First-principles data

At the r2SCAN+rVV10 level, gallium oxide hydroxide in P63mc shows a volume of 8.8 Å³ per atom. In the lab, GaO(OH) (Pnma) shows a volume of 8.21 Å³/atom (303 K, diffraction). According to r²SCAN, the (001) surface of Nb2ZnN in Cmcm has a surface energy of 1.90 J/m². At the r2SCAN+rVV10 level, Ag15Cd8MoSe24Si8Te8 in P1 shows a net magnetic moment of 0.00 μB per atom. According to HSEsol, Cd16InNTe31Zn15 in Cm has a volume of 30.3 Å³ per atom. According to r²SCAN, a (100)-oriented As2Hf2O9 surface in Cmce has an ionization potential of 7.89 eV. At the r²SCAN level, Y2Co17 in P63/mmc shows a formation energy of -0.07 eV per atom. According to r²SCAN, nickel(II) metavanadate in C2/m (element: Li) has a calculated band gap once filled with Li of 0.52 eV. At the r2SCAN+rVV10 level, barium zinc tungstate in P-3m1 shows a density of 7.56 g/cm³, an energy above competing phases of 21 meV/atom and a cohesive energy of 5.90 eV/atom. According to r²SCAN, scandium aluminum boride (Sc6Al4B9) in P-3m1 has a bulk modulus of 128 GPa. At the r²SCAN level, sodium copper aluminum sulfide (NaCuAl2S4) in Pmn21 shows a volume of 20.5 Å³ per atom. At the r²SCAN level, the Co-Ir-Pd compound Co2IrPd6 in P-3m1 shows a volume of 14.1 Å³ per atom. At the r2SCAN+U ΔSCF, scaled to measurement level, Ba3CaMgN6Si2 in Cc shows an estimated energy of Ce³⁺'s lowest 4f-5d absorption of 1.59 eV.